Formula	Space group	Theory	Remark	Result	experiment
tetragonal RhPt$_{8}$	I4/mmm	r2SCAN meta-GGA	-	interband ε$_{2}$ at 3 eV 12; interband ε$_{2}$ at 5 eV 4.5	-
orthorhombic Ca$_{2}$Ni$_{3}$Cu$_{4}$	Fmmm	r2SCAN meta-GGA	elastically unstable	elastic constant C$_{11}$ 174 GPa; elastic constant C$_{12}$ 74.1 GPa; elastic constant C$_{13}$ 56.0 GPa; elastic constant C$_{22}$ 131 GPa; elastic constant C$_{23}$ 48.4 GPa; elastic constant C$_{33}$ 190 GPa	-
tetragonal Y$_{5}$Au$_{4}$Ga	P4/mmm	r2SCAN meta-GGA	-	zz component of the Ga electric-field-gradient tensor in its principal axis system -1.79 ×10²¹ V/m²; EFG asymmetry parameter η at the Ga site 0.00; magnitude of the Ga quadrupole coupling constant 7.38 MHz; highest NQR transition frequency for Ga 3.69 MHz	-
NiTi3S6	P-31c	r2SCAN meta-GGA	-	magnetization M 0.0 Bohr magnetons per atom	-
KOsF8	P4/nmm	r2SCAN meta-GGA	-	mean combined spin moment of each Os atom and the polarization it induces 1 Bohr magnetons	-
orthorhombic Mg$_{3}$Ga$_{9}$Al$_{2}$	Immm	r2SCAN meta-GGA	-	CIELAB lightness 91; a* -1; CIELAB b* (+ yellow, − blue) 0.00; CIELAB chroma 1	-
hexagonal Sc$_{2}$Al	P6$_{3}$/mmc	r2SCAN meta-GGA	-	scandium 3d occupation number per atom 1.8; Sc 3d-band center vs. E$_{F}$ (occupied states) -1.27 eV; aluminum 3p occupation number per atom 2.8; Al 3p-band center vs. E$_{F}$ (occupied states) -1.81 eV	-
orthorhombic CrPaSb$_{2}$O$_{8}$	Cmmm	r²SCAN+U	-	Cr 3d PDOS at E$_{F}$ (states/eV/Cr atom) 0.047; Pa 6d PDOS at E$_{F}$ (states/eV/Pa atom) 0.027; Pa 5f PDOS at E$_{F}$ (states/eV/Pa atom) 0.23; Sb 5s PDOS at E$_{F}$ (states/eV/Sb atom) 0.16; Sb 5p PDOS at E$_{F}$ (states/eV/Sb atom) 0.008; O 2p PDOS at E$_{F}$ (states/eV/O atom) 0.045	-
BaTi4(PO4)6	R-3	r2SCAN meta-GGA	-	conduction-band effective mass 19.00 mₑ	-
rhombohedral CoPt$_{2}$Cu	R-3m	r2SCAN meta-GGA	-	CIELAB lightness 85; a* 0.00; CIELAB b* (+ yellow, − blue) 3; CIELAB chroma 3	-
orthorhombic Sc$_{3}$Sb$_{2}$P	Fddd	r2SCAN meta-GGA	-	NN Sc–P separation 2.71 angstrom; NN Sc–Sb separation 2.86 angstrom	-
triclinic SrTi$_{4}$O$_{8}$	P-1	HSE06 hybrid DFT	-	computed direct band gap 1.69 eV	-
hexagonal NbReSi	P-62m	r2SCAN meta-GGA	metallic, and in good metals electrons carry most of the heat	B/G 1.97; P-wave velocity V$_{P}$ 6.19 km s⁻¹; shear sound velocity 3.40 km s⁻¹; v$_{m}$ 3.79 km s⁻¹; Debye temperature 460 K; theoretical minimum κ$_{L}$ 1.2 W/mK	Debye temperature = 331 K (hexagonal ZrNiAl-type, calorimetric, heat capacity)
Tb3Rh3Ga8	Immm	r2SCAN meta-GGA	-	NN Rh–Ga separation 2.53 angstrom; NN Tb–Rh separation 2.96 angstrom; NN Tb–Ga separation 3.03 angstrom	-
C5H5O4Cl	P-1	r²SCAN+rVV10	-	electron effective mass at 3° from [1−10] 7.5 mₑ; electron effective mass at 5° from [110] 17 mₑ	-
monoclinic MgFeP$_{4}$O$_{12}$	C2/c	r²SCAN+U	-	iron 3d occupation number per atom 6.2; mean energy of the filled iron 3d states measured from the valence band edge -3.03 eV; phosphorus 3p occupation number per atom 1.0; mean energy of the filled phosphorus 3p states measured from the valence band edge -7.20 eV; oxygen 2p occupation number per atom 4.9; mean energy of the filled oxygen 2p states measured from the valence band edge -4.85 eV	-